{"formula": "Si5C", "sg": "I-4m2", "case": "+1% uniaxial strain along [001]", "xc": "Tersoff (force field)", "remark": "doubtful: it relaxed to a cell whose proportions differ from the given one's by over 8%", "strain energy [meV/atom]": 0.582, "uniaxial normal stress (compression negative) [GPa]": 1.170}
{"formula": "LaBiAl2O6", "sg": "P4/nbm", "xc": "GGA-PBEsol", "CBM effective mass [mₑ]": 0.59}
{"formula": "Al₃As₂Bi", "sg": "P3m1, #156", "xc": "PET-MAD-S 1.6 (machine-learned potential)", "lowest zone-centre optic mode frequency (negative when imaginary) [1/cm]": 48.34}
{"formula": "Mg₃O₄Zn", "sg": "Cmmm, #65", "xc": "RPBE+D3", "energy relative to the R-3m phase [meV/atom]": -1.27}
{"formula": "C₃GeSi₃Sn", "sg": "P3m1, #156", "case": "+1.2% (11-20) biaxial strain", "xc": "GFN1-xTB (tight binding)", "V/N [A^3/atom]": 14.2}
{"formula": "In4NAsSb2", "sg": "R3m", "xc": "MACE-MPA-0 (machine-learned potential)", "elastic stiffness coefficient c44 [GPa]": 12.18}
{"formula": "SbScSe₂Te", "case": "2D sheet, in-plane strain: +1%, biaxial", "xc": "GGA-PBE", "remark": "doubtful", "IP [eV]": 4.69}
{"formula": "GeRu₄Si₃", "sg": "R3, #146", "xc": "HSE06@PBE", "calculated VBM–CBM gap [eV]": 0.36}
{"formula": "GeSb₂Se₂Te₂", "case": "2D sheet, +1.5% uniaxial strain along the shortest lattice vector", "xc": "DFT-LDA", "remark": "without LO-TO splitting", "highest-frequency Γ mode without LO–TO splitting [1/cm]": 196}
{"formula": "Pt₂Se₄Te₂V", "sg": "C2/m, #12", "case": "-1.6% axial strain in the [010] direction", "xc": "PBE+D3(BJ)", "V/N [A^3/atom]": 21.5}
{"formula": "cubic BaSnO3", "sg": "Pm-3m", "xc": "LAK", "G_VRH [GPa]": 101.7, "aggregate Young's modulus Y (VRH) [GPa]": 251.4, "elastic stiffness coefficient c11 [GPa]": 283.4, "elastic stiffness coefficient c12 [GPa]": 96.00, "elastic stiffness coefficient c44 [GPa]": 107.4, "experiment": "shear modulus = 99.9 GPa (polycrystal, 95% dense, ultrasonic pulse-echo), Young's modulus = 244 GPa (ceramic, 298 K, 95% dense)"}
{"formula": "AsIn₂P", "sg": "P-4m2, #115", "xc": "GGA-PBEsol", "lowest zone-centre optic mode frequency (negative when imaginary) [1/cm]": 56.71}
{"formula": "CuMgO2", "sg": "P-6m2", "xc": "MACE-MPA-0 (machine-learned potential)", "formation enthalpy [eV per atom]": -1.68}
{"formula": "AuBi₄", "sg": "Ccce, #68", "case": "fixed AuSn₄ cell", "xc": "GGA-PBE", "DOS near EF (about ±0.2 eV) [states/eV per atom]": 0.486}
{"formula": "Ag₄EuIn₈", "sg": "Fmmm, #69", "xc": "PBE+U", "unit-cell parameter a [angstrom]": 5.925, "cell length b [angstrom]": 14.40, "c-axis length [angstrom]": 14.52}
{"formula": "TaS (tantalum monosulfide)", "sg": "P6₃/mmc, #194", "xc": "GGA-PBEsol", "formation enthalpy [eV per atom]": -0.87}
{"formula": "perovskite CrInO₃", "xc": "GGA-PBEsol", "remark": "not the ground state", "unit-cell parameter a [angstrom]": 5.353, "cell length b [angstrom]": 7.543, "c-axis length [angstrom]": 5.159, "mass density [g/cm^3]": 6.850, "mean NN distance [angstrom]": 2.010, "experiment": "a = 5.354, b = 7.548, c = 5.16 Å (1.5 K, neutron powder diffraction, on the paper's own axes)"}
{"formula": "MoSnTe₈Zr₂", "sg": "P2/m, #10", "xc": "MACE-MPA-0 (machine-learned potential)", "remark": "doubtful: it relaxed to a cell whose proportions differ from the given one's by over 8%", "bulk modulus B0 [GPa]": 11}
{"formula": "BGaLi₄Sb₂", "sg": "R-3m, #166", "case": "3 GPa", "xc": "r²SCAN+SOC", "DOS near EF (about ±0.4 eV) [states/eV per atom]": 0.199}
{"formula": "Ge₃Pd₈Si", "sg": "Pmm2, #25", "xc": "LAK", "DOS near EF (about ±0.4 eV) [states/eV per atom]": 0.411}
{"formula": "Ge (germanium)", "xc": "AM05", "V/N [A^3/atom]": 22.9, "experiment": "volume = 22.63 Å³/atom (diffraction)"}
{"formula": "cubic diamond (carbon)", "xc": "PET-OMAD-S (machine-learned potential)", "remark": "without LO-TO splitting", "highest-frequency Γ mode without LO–TO splitting [1/cm]": 1272, "experiment": "highest zone-centre phonon = 1332 cm⁻¹ (diamond, single crystal, Raman)"}
{"formula": "CaCl₅Cr", "sg": "C2/c, #15", "xc": "GGA-PBE", "V/N [A^3/atom]": 24.2}
{"formula": "Mo₃Nb", "sg": "Cmmm, #65", "xc": "GGA-PBE", "V/N [A^3/atom]": 16.3}